α-GeSe (Pnma, no. 62) | rev-vdW-DF2 | lattice parameter along the a axis: 11.00 Å | b: 3.891 Å | lattice constant c: 4.381 Å | crystallographic density Dx: 5.369 g/cc | mean nearest-neighbour (NN) spacing: 2.589 Å | Se–neighbour distance averaged over the 3 closest atoms: 2.603 Å; vs experiment: a = 10.79, b = 3.82, c = 4.38 Å (diffraction, on the paper's own axes), density = 5.6 g/cm³
Ru3Ta2Ti (P4/mmm, no. 123), (101) facet, 11.6 Å film | GGA-PBEsol | electron work function: 4.19 eV